crystal  symmetry  system  functional  remark  result  experiment
Sn4Cu  Ccce  (010) surface plane, 18.1 Å film  DFT (PBE)  -  mean distance to the nearest neighbour 2.778 Å; distance between the film's outermost nuclei 14.85 Å; shortest distance between two atoms 2.728 Å  -
Zn4MgO5  I-4  (100) surface plane, 14.4 Å film  DFT (PBE)  -  electron affinity 4.53 eV  Zn0.8Mg0.2O (P63mc): electron affinity 3.7 eV (film, UPS and UV-vis Tauc gap)
Sb2Te3  R-3m  sheet, 3 layers  PBE+D3(BJ)  -  cleavage energy 0.48 J/m2  -
GaInPAs  Cm  (010) surface plane, 6.2 Å film  HSE06@PBE  -  electron affinity 4.11 eV  -
Ge2N2O  -  (110) film, about 9 Å thick  HSEsol  -  calculated band gap 2.93 eV  -
GaInSe2  -  neutral Se vacancy (VSe) (next to 3 Ga) in a sheet, under +2% of biaxial strain in its plane, 36-atom cell  HSE06@PBE  doubtful  electron affinity 4.83 eV  -
Ga3Al2PSb4  Cm  -  r2SCAN meta-GGA  doubtful: it includes the strain energy of another functional's geometry  formation energy -0.28 eV/atom  -
PdFe  R-3m  (10-10) surface plane, 6.3 Å film  MACE-MPA-0 (machine-learned potential)  -  surface energy 1.58 J/m2  -
CeLaH4  R-3m  Sr substituting for Ce, 14.3% Sr  DFT (PBEsol)  -  net spin moment of the cell 5.33 μB; largest spin moment on one atom 0.749 μB  -
Ti2AlN  P63/mmc  (11-20) surface, 6.0 Å film  r2SCAN meta-GGA  -  surface energy 2.35 J/m2  -
CuZn  R-3m  (11-20) surface, 5.3 Å film  DFT (PBE)  -  work function 4.25 eV  -
MgLuLi2  Fm-3m  (110) surface, 12.5 Å film  MACE-MPA-0 (machine-learned potential)  -  surface energy 0.72 J/m2  -
Ni4GeSi  Pmn21  (010) surface, 5.0 Å film  BLYP  doubtful: it includes the strain energy of another functional's geometry  surface energy 1.11 J/m2  -
Ga2In2TeSe3  -  freestanding sheet  PET-MAD-S 1.6 (machine-learned potential)  -  formation energy -0.59 eV/atom  -
Li2GeO3  Cmc2_1  (100) surface plane, 9.6 Å film  DFT (PBEsol)  -  ionization energy 6.23 eV  -
α-GeTe  R3m  (11-20) surface, 10.4 Å film  DFT (PBEsol)  -  ionization energy 4.78 eV  -
GeP3  R-3m  (10-11) surface plane, 15.4 Å film  DFT (PBE)  -  work function 4.40 eV  -
NiCoFe2  P4/mmm  (110) surface plane, 4.1 Å film  DFT (PBEsol)  doubtful: the cells may differ in a second way, such as a distortion that only some of them made, so their differences needn't come from the stated change  surface energy 2.24 J/m2  -
ZnMg3Ge4Te12  Pm  -  HSE06 hybrid DFT  -  calculated band gap 0.30 eV  -
fluorite-type SrF2  -  (111) surface plane, 13.5 Å film  HSE06@PBE  -  calculated smallest direct gap 8.407 eV  -
ZnCdGeO4  Pmma  -  MACE-MPA-0 (machine-learned potential)  -  volume 12.2 Å³/atom  -
Al8C4S3O  R3m  -  MACE-MPA-0 (machine-learned potential)  -  elastic Debye temperature 585.8 K  -
InPt5P  P4/mmm  Ge dopant on a P site (GeP), 1 in 4  DFT (PBE)  -  density of states within about 0.4 eV of the Fermi level 0.256 states/eV per atom  -
Tl3Cl2I  P-6m2  (11-20) surface plane, 4.6 Å film  DFT (PBE)  -  surface energy 0.07 J/m2  -